First-principles data

We ran PBEsol on Pd5Pt3 [Cmm2, orthorhombic] (+1% biaxial strain in the (001) plane) and found that its first-shell Pd bond distance (max.) is 2.775 Å and its lattice strain perpendicular to the (001) planes is -1.041 %. We ran PET-OMat-S (machine-learned potential) on Hf2TiNiSi4 [Pm] and found that its average volume per atom is 16.0 A^3/atom. We ran PET-MAD-S 1.6+D3(BJ) (machine-learned potential) on S [P3_221, trigonal] (+1.5% uniaxial strain along [1-100]) and found that its energy relative to the unstrained structure is 0.162 meV/atom and its uniaxial normal stress (compression negative) is 0.132 GPa. We ran PBE on TiWO5 [I4mm] (at 3 GPa) and found that its calculated E_g is 0.78 eV. When GeSi2Sn [P3m1, trigonal] (-2.25% uniaxial strain along [1-100], other dimensions held) is calculated with PBE, the D(E) averaged from about 0.2 eV below to about 0.2 eV above E_F is 0.128 states/eV per atom. We ran LDA on AuInMn2 [P4/mmm, tetragonal] and found that its D(E) averaged from about 0.4 eV below to about 0.4 eV above E_F is 0.635 states/eV per atom and its largest atomic spin magnetic moment is 3.310 μ_B. We ran PBEsol on Ba2O6TiZr [P4/mmm, tetragonal] (+2.4% uniaxial strain along [001]) and found that its calculated direct band gap is 1.986 eV. When Mo2SSe3 [P3m1, trigonal] is calculated with GW (G0W0@PBE), the calculated direct band gap is 1.598 eV. When BiGePd2 [Cm, monoclinic] (+0.5% uniaxial strain along [100]) is calculated with PBE, the first-shell Ge bond distance (max.) is 2.940 Å and the ⟨ε_⊥⟩ is -0.196 %. We ran PBEsol on O3-CrKS2 (-3.6% biaxial strain in the (0001) plane) and found that its average volume per atom is 18.7 A^3/atom. When unstrained CrKS2 (R-3m) is measured, the volume is 19.99 Å³/atom (diffraction). We ran PBE on Cl6CsKTe [F-43m, cubic] (+2% uniaxial strain along [110]) and found that its energy relative to the unstrained structure is 0.066 meV/atom and its uniaxial normal stress (compression negative) is 0.225 GPa. When Al4PAs3 [Pmm2] (-2.4% biaxial strain in the (001) plane) is calculated with PBE, the calculated E_g is 1.08 eV. When Cl3Ti [P-31m, trigonal] (on the lattice of ZrCl3) is calculated with PBE+D3(BJ), the magnetic moment per atom is 0.25 μ_B/atom. We ran GW (G0W0@LDA) on AlSb [F-43m, cubic] (+3% biaxial strain in the (001) plane, other dimensions held) and found that its calculated E_g is 1.38 eV. In experiments on unstrained AlSb (F-43m), the band gap is 1.6 eV. We ran PBE on CoFe3NiPt [P4mm, tetragonal] and found that its magnetic moment per atom is 1.85 μ_B/atom. We ran HSE06@PBE on Cs2I6PbSn [Pmc2_1, orthorhombic] (remark: doubtful: the k-points may have missed a band edge, or a crossing of bands) and found that its calculated E_g is 2.70 eV. As measured, Cs2I6PbSn (alloy, Pnma) has a band gap of 1.35 eV (film, optical absorption onset). We ran PBEsol on O2Si [P1, triclinic] (+2% biaxial strain in the (001) plane) and found that its average volume per atom is 17.6 A^3/atom. In the lab, unstrained O2Si (P1) shows a volume of 14.74 Å³/atom (diffraction). We ran LDA on MoO6W [Pmm2, orthorhombic] (-1.5% biaxial strain in the (001) plane) and found that its average volume per atom is 13.4 A^3/atom. We ran r2SCAN on BaMn2O6Sr [P-6m2, hexagonal] (-2.4% uniaxial strain along [1-100]) (remark: not the ground state) and found that its magnetic moment per atom is 0.60 μ_B/atom. When Br2HKMg [Pmmm, orthorhombic] is calculated with LDA, the bulk elastic modulus is 34 GPa. When As2In5P3 [R3m, rhombohedral] is calculated with PET-MAD-S 1.6 (machine-learned potential), the average volume per atom is 26.8 A^3/atom. We ran SevenNet-l3i5 (machine-learned potential) on CrB-type CaSi (-2% uniaxial strain along [010]) and found that its average volume per atom is 23.5 A^3/atom. Experiment gives unstrained CaSi (Cmcm) a volume of 24.22 Å³/atom (diffraction). When FeO8Rb3V2 [P-3m1, trigonal] is calculated with PBE+U, the magnetic moment per atom is 0.36 μ_B/atom. When PbSeTeZn [R3m, rhombohedral] is calculated with PBE, the lowest optical phonon frequency at Γ (imaginary shown as negative) is -31.13 cm^-1.